First-principles data

At the PET-OMat-S (machine-learned potential) level, ordered In0.5Ga0.5Sb (space group Cm) (Cm chemical order, 39% hetero-pairs) shows a formation enthalpy of -0.11 eV per atom.
At the PW91 level, CrZn3As2Cl2 (space group Cmm2) (+2.25% shear strain between [010] and [001]) shows a density of states within about 0.2 eV of the Fermi energy of 0.227 states/eV per atom, a spin polarization near the Fermi level of 95.82 % and a maximum atom-resolved spin moment of 3.695 μB.
At the GGA-PBE level, CdPbTe2 (space group P-4m2) shows a mh* (harmonic average over directions) of 0.557 m₀.
At the r²SCAN level, Ge3Si11 (space group Imm2) (+1.5% [100] uniaxial strain) shows a computed Eg^dir of 0.544 eV.
At the PBE+U level, Cs3RbCr2O5 (space group Cm) shows a lattice parameter along the a axis of 11.85 Å, a b-axis lattice constant of 6.814 Å, a unit-cell parameter c of 8.306 Å and a cell angle beta (conventional cell) of 103.5 deg.
At the RPBE level, cubic SrRuO3 (remark: not the ground state) shows a density of states within about 0.2 eV of the Fermi energy of 0.414 states/eV per atom, a spin polarization near the Fermi level of -9.27 % and a maximum atom-resolved spin moment of 1.077 μB. In experiments on SrRuO3 (Pnma), the ordered moment is 1.4 μB (for Ru, neutron powder diffraction).
At the GGA-PBE level, HfZr2GeO8 (space group Pmm2) shows a ρ of 6.880 g/cm³, an average nearest-neighbor distance of 2.018 Å, a lattice parameter along the a axis of 3.541 Å, a b-axis lattice constant of 3.560 Å, a unit-cell parameter c of 10.75 Å and an average Ge-site bond length (4 nearest neighbors) of 1.979 Å.
According to GGA-PBEsol, ordered Cs0.5Rb0.5Cl0.5I0.5 (space group P4mm) (remark: without LO-TO splitting) has a top zone-centre optical mode of 93 cm^-1.
According to PET-OMAD-S (machine-learned potential), LiGa2 (space group Fm-3m) has a lowest q = 0 optical phonon frequency ν_opt (minus sign if imaginary) of 105.5 cm^-1.
At the optB88-vdW level, 1T-HfSe2 (ε_biax = -3% in the (0001) plane) (remark: doubtful: the gap is so narrow that the bands may be crossed or inverted) shows a computed Eg^dir of 1.129 eV. Experimentally, unstrained HfSe2 (1T, P-3m1) has a smallest direct gap of 2.02 eV (reflectivity).
At the HSE06@PBE level, c-BN (ε_biax = +1% in the (001) plane) shows a computed Eg^dir of 10.32 eV. As measured, BN (hexagonal (h-BN), P63/mmc) has a smallest direct gap of 6.45 eV (film, doped, 300 K, photocurrent excitation spectroscopy).
According to CHGNet 0.3.0 (machine-learned potential), ZrCoBi (space group F-43m) (+4.5% biaxial strain in the (110) plane) has a total energy per atom referenced to zero strain of 14.91 meV atom⁻¹ and a mean in-plane stress (negative in compression) of 2.373 GPa.
According to rev-vdW-DF2, MgSnGe2O4 (space group I4mm) (at a pressure of 0.5 GPa) has a lattice parameter along the a axis of 3.724 Å, a unit-cell parameter c of 17.70 Å, a ρ of 4.768 g/cm³, an average nearest-neighbor distance of 2.055 Å, a shortest Mg–X distance (X in the first shell) of 1.965 Å and a largest Mg–ligand distance in the first coordination shell of 1.965 Å.
According to r²SCAN, L12 FePt3 (space group Pm-3m) (remark: not the ground state) has a magnetic moment per atom of 1.21 Bohr magnetons per atom. Experimentally, FePt3 (disordered fcc, Fm-3m) has a saturation moment per atom of 1 μB (disordered by cold working, low temperature).
According to WC, ordered Ba0.25Sr0.75F2 (space group R-3m) (ε_biax = +0.5% in the (0001) plane) (remark: doubtful) has a mh* (harmonic average over directions) of 2.857 m₀.
According to r²SCAN, SrMn2BiO6 (space group I4mm) (no spin) (remark: doubtful: it includes the strain energy of another functional's geometry) has an energy difference ΔE with respect to the ferromagnetically initialised state of 1990 meV per Mn atom.
At the PET-MAD-S 1.6 (machine-learned potential) level, Na4LiF5 (space group I4/mmm) shows a VRH shear modulus G of 36.09 GPa, a Young's modulus (Voigt–Reuss–Hill average) of 89.00 GPa, a C11 of 99.72 GPa, a C12 of 42.39 GPa, a C13 of 23.41 GPa and a C33 of 122.3 GPa.
According to revPBE, AgCu3Ni2Sn2 (space group R3m) has a density of states within about 0.2 eV of the Fermi energy of 0.397 states/eV per atom.
According to GGA-PBE, ordered CdSnSTe0.5Se0.5 (space group Pmm2) (lattice parameters set to Pb2Sn2S2TeSe values) has an average nearest-neighbor distance of 2.822 Å and an average Cd-site bond length (6 nearest neighbors) of 3.130 Å.
According to GGA-PBE, K2Ni12As7 (space group P-6) has a magnetic moment per atom of 0.00 Bohr magnetons per atom.
According to r²SCAN, MgNiFe4O8 (space group R3m) (-2.4% biaxial strain in the (0001) plane, other dimensions held) (remark: not the ground state) has an average nearest-neighbor distance of 1.922 Å, a shortest O–X distance (X in the first shell) of 1.881 Å and a largest O–ligand distance in the first coordination shell of 2.044 Å.
According to r²SCAN, In2AlAs3 (space group P3m1) has an atomic volume of 26.5 A^3/atom.
At the WC level, AuAgSn3 (space group C2) (sheared by +3.6% between the [001] and [010] axes) shows a computed energy band gap of 0.00 eV.
At the GGA-PBEsol level, ordered Mg0.5Zn0.5SnO3 (space group R3) (ε_biax = +1.2% in the (0001) plane) shows a mh* (harmonic average over directions) of 1.993 m₀, a total energy per atom referenced to zero strain of 3.307 meV atom⁻¹ and a mean in-plane stress (negative in compression) of 4.095 GPa.